CdPtV6 in Pm-3, cubic (at the lattice parameters of V6PtIn) was studied in HSE, where its calculated VBM–CBM gap equals 0.00 eV.

WNb3Ta2 in R-3m, rhombohedral was studied in GGA-PBEsol, where its ΔEf equals 0.09 eV atom⁻¹.

Within GGA-PBEsol, α-lead dioxide (uniaxial strain ∥ [100]: +0.5%) is found to have a frequency of the lowest Γ-point optical mode (negative values denote imaginary frequencies) of 77.42 cm-1.

Within HISS, cuprous oxide (Cu2O) in Pn-3m, cubic is found to have a cell volume per atom of 13.0 A^3/atom. Experiment gives Cu2O (Pn-3m) a volume of 12.96 Å³/atom (diffraction).

ZrLiSe2 in P-3m1, trigonal (uniaxial strain ∥ [0001]: +0.75%) was studied in TM, where its cell volume per atom equals 19.6 A^3/atom.

BaP3 in C2/m, monoclinic (under biaxial strain of +1% in the (100) plane) was studied in HSE, where its calculated minimum direct energy gap equals 1.332 eV.

Within PBEsol+D3, CdPbF6 in R-3 (on the lattice of MgPbF6) is found to have a frequency of the lowest Γ-point optical mode (negative values denote imaginary frequencies) of 44.48 cm-1.

Within AM05, Ta4Re in R-3m (remark: without LO-TO splitting) is found to have a highest Γ-point phonon frequency of 196 cm-1.

Zn5MgS5Se in P3m1, trigonal was studied in GGA-PBEsol, where its elastic-constant Debye temperature TD equals 329.2 K.

Within PET-OMAD-S (machine-learned potential), AlPtY in P-62m, hexagonal (remark: without LO-TO splitting) is found to have a highest Γ-point phonon frequency of 290 cm-1.

Sn2Hg2Sr in I4/mmm, tetragonal was studied in r²SCAN, where its density of states within about 0.2 eV of the Fermi energy equals 0.261 states/eV per atom.

A15 V3Au in Pm-3n (+2.4% biaxial strain in the (001) plane) was studied in DFT-LDA (remark: without LO-TO splitting), where its highest Γ-point phonon frequency equals 257 cm-1.

Within r²SCAN, CdLiKS2 in P3m1, trigonal is found to have an orientationally averaged effective hole mass (harmonic average) of 0.762 mₑ.

AlGaSb2 in P2/m, monoclinic was studied in TASK, where its conduction-band effective mass equals 0.16 mₑ.

Within HSE12s, ZrTi3N2S2 in P3m1 is found to have a cell volume per atom of 12.5 A^3/atom.

Within vdW-DF-cx, Al2AuTi in P4/mmm, tetragonal (remark: without LO-TO splitting) is found to have a highest Γ-point phonon frequency of 349 cm-1.